DFT results

| compound | space group | case | functional | remark | result | observed |
|---|---|---|---|---|---|---|
| GeSiO₄ | P1 | - | DFT (r2SCAN) | - | ΔE relative to the Cm ordered structure (75% unlike pairs) 2.029 meV per atom | - |
| MgIn₂HfO₆ | R3̄ | - | DFT-PBEsol | - | electron effective mass 0.32 mₑ | - |
| Ta₃NbSn₂Se₁₂ | P1 | - | hybrid DFT (HSE06) | - | electron effective mass 1.05 mₑ | - |
| Cu₂MnHfS₄ | I4̄2m | - | r2SCAN+rVV10 | - | electron effective mass 1.03 mₑ | - |
| Fe₅Co₄Mn | P4/mmm | - | DFT-PBEsol | - | formation energy 0.01 eV atom⁻¹ | - |
| Fe₃Ir | P4/mmm | - | DFT (r2SCAN) | - | bulk modulus K 218 GPa | - |
| Cd₃Sn₂SSe₄ | R3m | - | DFT-PBEsol | - | cell volume per atom 30.1 Å3/atom | - |
| Ti₄PbSiN₂ | P6̄m2 | lattice parameters set to Ti₄SnSiN₂ values | PET-OMat-S (machine-learned potential) | - | Voigt–Reuss–Hill shear modulus 82.83 GPa; aggregate Young's modulus Y (VRH) 213.6 GPa; elastic constant C11 259.8 GPa; elastic constant C12 109.6 GPa; elastic constant C13 124.6 GPa; elastic constant C33 286.6 GPa | - |
| GaNbO₄ | C2/m | - | OFR2 | doubtful: it includes the strain energy of another functional's geometry | formation energy -2.44 eV atom⁻¹ | - |
| Nb₄W₂CoNi | R3̄m | +2% equibiaxial strain in (0001) | MACE-MPA-0 (machine-learned potential) | - | cell volume per atom 16.2 Å3/atom | - |
| CsGeBiBr₆ | P312 | - | DFT-PBEsol | - | bulk modulus K 11 GPa | - |
| LaY3Ag4O4 | I4mm | +2% biaxial strain in the (100) plane | DFT (r2SCAN) | - | cell volume per atom 19.7 Å3/atom | - |
| Ge₃Si₄C₃ | R3m | +4.5% strain applied along the [112̄0] axis | DFT-PBEsol | - | near-Fermi-level density of states (DOS, window half-width ≈ 0.2 eV) 0.162 states/eV per atom; strain energy 12.85 meV per atom; tension-positive uniaxial stress 6.031 GPa | - |
| Mg₄Zn₄S₇Se | P3m1 | -3% equibiaxial strain in (101̄0) | DFT (r2SCAN) | - | strain energy 13.91 meV per atom; avg. in-plane stress (+ = tension) -3.427 GPa | - |
| GaVO₄ | Pnc2 | lattice parameters set to GaNbO₄ values | DD-r2SCANH | - | calculated Eg (direct) 3.241 eV | - |
| Ca₂SSe | I4̄2d | - | hybrid DFT (HSE06) | - | calculated band gap 4.21 eV | - |
| Na₂GeN₂ | C2/m | - | DFT (LDA) | - | cell volume per atom 15.4 Å3/atom | - |
| AgMnTiTe4 | Imma | - | HISS | - | largest atomic spin magnetic moment 4.317 μ_B | - |
| Y₃PdZn₂ | P4/mmm | - | DFT (LDA) | doubtful: it includes the strain energy of another functional's geometry | formation energy -0.48 eV atom⁻¹ | - |
| K₂CaCl₄ | I4/mmm | - | DFT (LDA) | without LO-TO splitting | top zone-centre optical mode 344 cm⁻¹ | - |
| KMn₂H₇ | Cmmm | - | DFT-PBEsol | - | bulk modulus K 55 GPa | - |
| TiVO₄ | I4̄m2 | +0.75% equibiaxial strain in (001) | DFT-PBEsol | - | near-Fermi-level density of states (DOS, window half-width ≈ 0.2 eV) 0.519 states/eV per atom; near-EF spin polarization 88.49 %; largest atomic spin magnetic moment 0.887 μ_B; strain energy 1.056 meV per atom; avg. in-plane stress (+ = tension) 2.282 GPa | - |
| In₄Ga₂N₃As₃ | P3m1 | - | DFT (r2SCAN) | - | near-Fermi-level density of states (DOS, window half-width ≈ 0.4 eV) 0.120 states/eV per atom | - |
| gamma-Si₃N₄ | Fd3̄m | -1.5% equibiaxial strain in (111) | TM | - | cell volume per atom 8.0 Å3/atom | unstrained Si3N4 (P63/m): volume 10.39 Å³/atom (150 K, diffraction) |
| Cd2Zn5S4Se3 | R3m | - | DFT-PBEsol | - | electron effective mass 0.11 mₑ | - |
| 2H-CuGaO₂ | - | +2% [0001] uniaxial strain, lateral dimensions fixed | DFT-PBEsol | doubtful | harmonic mean of the directional hole effective masses 3.599 mₑ | - |
| WMoRu₂ | P4/mmm | - | rMS-RPBEl | - | cell volume per atom 14.6 Å3/atom | - |
| TaCoNiGa | P4/nmm | - | PET-OMat-S (machine-learned potential) | - | energy difference ΔE with respect to the F4̄3m ordered configuration -23.09 meV per atom | - |
| Ba₄SbI₅ | Immm | - | PET-OMAD-S (machine-learned potential) | - | bulk modulus K 17 GPa | - |
| AlO | Imm2 | - | DFT (r2SCAN) | - | calculated Eg (direct) 2.746 eV | - |
| Ca4Mg2As2BiSb | Cm | - | DFT (r2SCAN) | - | electron effective mass 0.33 mₑ | - |
| InGa₆P₄As₃ | R3m | - | DFT (r2SCAN) | - | a 3.964 Å; length of lattice vector c 68.10 Å; density ρ 4.739 g/cm3; mean nearest-neighbour distance 2.392 Å | - |